Calculated properties

With r2SCANh, we obtain for neutral interstitial platinum (Pt_i) in cesium hexaiodoplatinate (Fm-3m) (36-atom cell) a calculated largest eigenvalue gap in the neighborhood of the Fermi level of 0.547 eV. Measurements on undoped Cs2PtI6 (Fm-3m) find an optical gap of 1.3 eV (powder, UV-vis-NIR with integrating sphere).
Calculations on a neutral Zr vacancy (4-fold site) in HfZr3O8 (P-42m) (24-atom cell) with PBEsol yield a calculated largest eigenvalue gap in the neighborhood of the Fermi level of 3.043 eV and a calculated highest occupied to lowest unoccupied eigenvalue gap of 0.155 eV.
Calculations on CsHgF3 (P4/mmm) (under -1.2% of biaxial strain in the (001) plane) with LDA yield a calculated largest eigenvalue gap in the neighborhood of the Fermi level of 0.861 eV and a calculated highest occupied to lowest unoccupied eigenvalue gap of 0.861 eV.
With HSE06, we obtain for neutral antisite tin on the silicon sublattice (Sn_Si) (site 1 of 4) in ordered Sn0.1Si0.4Ge0.5 (Imm2) (30-atom cell) a calculated largest eigenvalue gap in the neighborhood of the Fermi level of 0.600 eV and a calculated highest occupied to lowest unoccupied eigenvalue gap of 0.600 eV.
With HSE06, we obtain for a neutral O vacancy in GaAlO3 (R-3) (40-atom cell) a calculated largest eigenvalue gap in the neighborhood of the Fermi level of 4.412 eV and a calculated highest occupied to lowest unoccupied eigenvalue gap of 4.412 eV. Measurements on GaAlO3 (alloy, R-3c) find a band gap of 6.45 eV (film, XPS energy-loss onset).
Calculations on a substitutional cesium impurity at the potassium site (Cs_K) in potassium hexafluorobismuthate(V) (Ia-3) (1 in 4) with PBE0@PBE (remark: doubtful) yield a calculated largest eigenvalue gap in the neighborhood of the Fermi level of 5.800 eV.
With PBE, we obtain for a neutral nitrogen-site vacancy (V_N) (next to 3 Sn) in ordered Sn1.5Ge1.5N4 (R3) (28-atom cell) a calculated largest eigenvalue gap in the neighborhood of the Fermi level of 0.943 eV and a calculated highest occupied to lowest unoccupied eigenvalue gap of 0.000 eV.
Calculations on ordered WS1.5Se0.5 (Pmm2) with HSE06 yield a calculated largest eigenvalue gap in the neighborhood of the Fermi level of 1.428 eV and a calculated highest occupied to lowest unoccupied eigenvalue gap of 1.428 eV.